Formula  Symmetry  Functional  Mean atomic volume [Å³ per atom]  observed
Ti2O3  Fddd, No. 70  r²SCAN+U  11.1  Ti2O3 (R-3c): volume 10.44 Å³/atom (diffraction)
BeWO4  Pm-3n  r2SCAN  23.4  -
MgTa2N3  P63/mcm, No. 193  r2SCAN  10.2  -
ordered Sn0.5Ge0.5F4  C2/m, No. 12  r²SCAN+rVV10  12.4  -